First-principles data

Calculations on a sheet of WSSe (R3m) (1 layer) with HSE06 hybrid DFT yield a calculated VBM–CBM gap of 2.41 eV. Experimentally, WSSe (R3m) has an optical gap of 1.84 eV (film, 1 layer, photoluminescence band centre). With DFT (PBE), we obtain for a (11-20)-oriented La3ScGe3 surface (P-6m2, No. 187) (film 4.7 angstroms in thickness) a calculated VBM–CBM gap of 0.00 eV. With RPBE, we obtain for Ca4BiSbO (Cmcm, No. 63) a calculated VBM–CBM gap of 0.91 eV. Calculations on a (110)-oriented VCoSi surface (F-43m, No. 216) (film 11.5 angstroms in thickness) with r2SCAN meta-GGA (remark: doubtful: so small a gap may close between the k-points) yield a calculated VBM–CBM gap of 0.05 eV. With DFT (PBE), we obtain for a (10-10)-oriented Al2Cu surface (P-3m1, No. 164) (film 9.8 angstroms in thickness) a calculated VBM–CBM gap of 0.00 eV. In experiments on bulk Al2Cu (Al2Cu type, I4/mcm), the band gap is 0 eV (a metal, no gap). With PBE0@PBE, we obtain for Cd2TeS (Cm, No. 8) a calculated VBM–CBM gap of 2.33 eV. Calculations on AlInB2O6 (R-3, No. 148) with GW (G0W0 from PBE) yield a calculated VBM–CBM gap of 6.44 eV. With DFT (PBEsol), we obtain for In2AsSb (P-4m2, No. 115) a calculated VBM–CBM gap of 0.00 eV. In experiments on InAs0.50Sb0.50 (alloy, zinc blende, F-43m), the band gap is 0.11 eV (film, 5 K, magneto-infrared transmission). With DFT (PBEsol), we obtain for a (0001)-oriented Mo3InSe3 surface (P63/m, No. 176) (film 11.2 angstroms in thickness) a calculated VBM–CBM gap of 0.00 eV. In experiments on bulk Mo3InSe3 (P63/m), the band gap is 0 eV (a metal, no gap). Calculations on the (11-20) surface of BaSi2 (P6/mmm) (16.4 Å film) with r2SCAN meta-GGA yield a calculated VBM–CBM gap of 0.00 eV. Experimentally, bulk BaSi2 (phase not stated) has a band gap of 1.3 eV (indirect, approximate). Calculations on a film, in (001) orientation, of Ca2CuO3 (thickness of about 12 Å, with substitution of the outermost Ca by Mg) with DFT (PBEsol) yield a calculated VBM–CBM gap of 0.00 eV. Calculations on an atomically thin sheet of skippenite (Bi2Se2Te) (R-3m, No. 166) (number of layers: 2) with DFT-LDA yield a calculated VBM–CBM gap of 0.62 eV. Measurements on bulk Bi2Se2Te (alloy, R-3m) find a band gap of 0.25 eV (ARPES at 10-80 K). With HSE06 hybrid DFT, we obtain for the (100) facet of rutile (TiO2) (film 4.6 angstroms in thickness) a calculated VBM–CBM gap of 4.85 eV. In experiments on bulk TiO2 (rutile, P42/mnm), the band gap is 3.05 eV (crystalline). With PBE+D3(BJ), we obtain for a (010)-oriented Al3AsSb2 surface (Imm2, No. 44) (film 12.7 angstroms in thickness) a calculated VBM–CBM gap of 0.71 eV. Calculations on a (11-20)-oriented HgZnSeTe surface (P3m1, No. 156) (film 8.5 angstroms in thickness) with HSE06 hybrid DFT yield a calculated VBM–CBM gap of 1.92 eV. With RPBE, we obtain for CSi3 (R-3, No. 148) a calculated VBM–CBM gap of 0.00 eV. With HSE06 hybrid DFT, we obtain for SnSSe (P3m1, No. 156) a calculated VBM–CBM gap of 1.45 eV. In experiments on SnSSe (alloy, P-3m1), the band gap is 1.59 eV (nanostructure, diffuse reflectance). Calculations on chalcopyrite-type ZnSnSb2 with HSEsol yield a calculated VBM–CBM gap of 0.43 eV. Experiment gives it a band gap of 0.4 eV (chalcopyrite, 298 K). With HSEsol, we obtain for a (110)-oriented B3 AlP surface (film 9.7 angstroms in thickness) a calculated VBM–CBM gap of 1.67 eV. Experiment gives bulk AlP (F-43m) a band gap of 2.43 eV. With HSE06@PBE, we obtain for CaCd3C4O12 (P-1, No. 2) a calculated VBM–CBM gap of 4.97 eV. With r2SCAN meta-GGA, we obtain for a (100)-oriented ThSb2 surface (P4/nmm, No. 129) (film 6.5 angstroms in thickness) a calculated VBM–CBM gap of 0.00 eV. Calculations on Sn3C5 (P-43m, No. 215) with r2SCAN meta-GGA yield a calculated VBM–CBM gap of 0.00 eV. With rev-vdW-DF2, we obtain for an atomically thin sheet of Mo4Se5S3 (Cm, No. 8) (number of layers: 2) a calculated VBM–CBM gap of 1.21 eV. With DFT (PBEsol), we obtain for a (11-20)-oriented Y2ScAlN4 surface (R3m, No. 160) (film 6.5 angstroms in thickness) a calculated VBM–CBM gap of 1.24 eV. With DFT (PBE), we obtain for the (001) surface of Zr3CN2 (I4/mmm) (14.0 Å film) a calculated VBM–CBM gap of 0.00 eV. With SCAN, we obtain for a (110) film of HgTe (about 12 Å thick, with Se for the outermost Te) a calculated VBM–CBM gap of 0.21 eV. With HSE06@PBE, we obtain for InAl2N3 (R3, No. 146) a calculated VBM–CBM gap of 2.98 eV. With HSE06@PBE, we obtain for a (11-20)-oriented Tl3AsSe3 surface (R3m, No. 160) (film 4.9 angstroms in thickness) a calculated VBM–CBM gap of 2.37 eV. As measured, bulk Tl3AsSe3 (R3m) has a band gap of 1.3 eV. With HSE06@PBE, we obtain for a (11-20)-oriented AlInN2 surface (R3m, No. 160) (film 9.9 angstroms in thickness) a calculated VBM–CBM gap of 1.96 eV. As measured, Al0.5In0.5N (alloy, wurtzite, P63mc) has an optical gap of 2.56 eV (film, sputtered on sapphire, degenerate n-type 10^20-10^21 cm-3, Burstein-Moss shifted). With r2SCAN meta-GGA, we obtain for VSnO4 (I41md, No. 109) a calculated VBM–CBM gap of 0.39 eV. With PW91, we obtain for alpha-Ga2O3 (R-3c) a calculated VBM–CBM gap of 2.38 eV. Experimentally, Ga2O3 (R-3c) has a band gap of 5.1 eV (α, corundum). With r2SCAN meta-GGA, we obtain for a (001)-oriented rock salt BaO surface (Fm-3m, No. 225) (film 13.7 angstroms in thickness) a calculated VBM–CBM gap of 2.51 eV. As measured, bulk BaO (rocksalt, Fm-3m) has a band gap of 4.0 eV.